Calculated properties

crystal  space group  system  experiment  method  remark  result
CrOs3Al2  Cmmm  -  -  SevenNet-0 (machine-learned potential)  -  G_VRH 44.52 GPa; Hill Young's modulus EH 125.1 GPa; Poisson's ratio from the Hill-averaged bulk and shear moduli 0.405; aggregate compressional wave velocity VP 4.482 km/s; polycrystalline transverse sound velocity 1.792 km/s; elastic Debye temperature θD 253.8 K
ScB₂N₃  P6₃/m, #176  in the unit cell of AlB₂N₃  -  r²SCAN+SOC  -  calculated minimum direct energy gap 2.358 eV
HfSe₂  Pa3̄, #205  -  -  r²SCAN+D3(BJ)  -  volume per atom 23.3 Å3/atom
LaO₂  I4₁/amd, #141  -  -  MS1  doubtful: a missing or small moment may come from starting with too little spin, or none  density of states within about 0.2 eV of the Fermi energy 1.267 states/eV per atom; total-energy difference E − E_C2/m 530.0 meV per atom
WC  P6₃/mmc, #194  -  WC (P-6m2): volume = 10.38 Å³/atom (diffraction)  BEEF-vdW  -  volume per atom 10.6 Å3/atom
Hf₂NbSn  Cmcm, #63  -  -  PBEsol  -  frequency of the lowest Γ-point optical mode (negative values denote imaginary frequencies) 74.66 1/cm
Ga₄Al₂PSb₅  P3m1, #156  -  -  PBEsol  -  C44 25.39 GPa; Poisson's ratio from the Hill-averaged bulk and shear moduli 0.266; calculated Vickers hardness (empirical relation) 4.712 GPa; aggregate compressional wave velocity VP 4.447 km/s; polycrystalline transverse sound velocity 2.512 km/s; elastic Debye temperature θD 276.5 K
WMoO6  R3m  -  -  LDA  doubtful  hole conductivity effective mass (directional harmonic mean) 1.682 m0